Simulation summary

## Li2BeSbH (space group #160)
hybrid DFT (HSE06) results
calculated minimum direct energy gap: 2.85 eV
calculated density: 3.18 g cm⁻³

## Ge9N8Se2S4 (space group Pma2)
DFT (r2SCAN) results
calculated Kane parameter Ep for the transition across the lowest direct bandgap: 0.59 eV

## Nb2O4(TeO3) (space group #19)
r2SCAN+D4 results
calculated density: 5.25 g cm⁻³
formation energy ΔEcp relative to the most competing phases: 52 meV/atom

## Ca2PtCd (space group #225)
r2SCAN, from the optical spectrum results
conduction-electron plasma energy: 6.34 eV

## Tl2HgSiTe4 (space group #121)
r2SCAN, of the electrons alone results
birefringence: 0.183
refractive index: 3.481

## BaGe5 (space group #74)
r2SCAN+rVV10, from the Fermi surface results
⟨ωp⟩: 4.90 eV

## BaAlSiBi (space group I4/mmm)
DFT (r2SCAN) results
V/N: 29 Å³/atom

## Ba2GeS (space group #62)
r2SCAN+rVV10 results
formation energy ΔEcp relative to the most competing phases: 66 meV/atom
density of states at the Fermi level: 0.08 per eV per atom

## ZrCu (space group Pm-3m)
DFT (r2SCAN) results
formation energy from the elements: -0.1 eV/atom

## TiPd2 (space group #71)
DFT (r2SCAN) results
solar absorptance αs (flat surface): 47 %
plasmonic figure of merit −ε′/ε″ at 633 nm: 0.00
633 nm reflectivity: 47 %
luminous transmittance in daylight (10 nm film): 19 %
variation of reflectance R with polarisation at 633 nm: 6 points
principal plasma energy ratio ħω_p,mid/ħω_p,max: 0.81

## Pd2Te (space group P4/nmm)
DFT (r2SCAN) results
width of the hyperbolic energy window: 0.00 eV
chroma in the L*a*b* color space: 8
L* value: 74
CIELAB a*: 7
CIE 1976 colour parameter b*: 4
minimum principal-axis plasma energy ħω_p,min: 4.51 eV

## Ba2PtTe (space group Fm-3m)
derived from perturbation theory for the dielectric response (r2SCAN) results
greatest of the three principal refractive indices: 3.37
average Born effective charge of Pt: -2.58 e

## YCl3 (space group P63/m)
r2SCAN+rVV10 results
V/N: 24 Å³/atom
observed: YCl3 (C2/m): volume = 31.05 Å³/atom (diffraction)

## K2Ti2O5 (space group #12)
DFT (r2SCAN) results
V/N: 16 Å³/atom

## RbSnBr3 (space group #161)
an independent-particle absorption spectrum (r2SCAN+rVV10, shifted to HSE06's gap) results
theoretical maximum solar cell efficiency for a film 100 nm thick: 6.4 %
refractive-index anisotropy at 589 nm: 0.119
refractive index at 589 nm: 2.26
calculated absorption onset relative to the band gap: 0.01 eV

## HoBiTe3 (space group R3c)
DFT (r2SCAN) results
V/N: 37 Å³/atom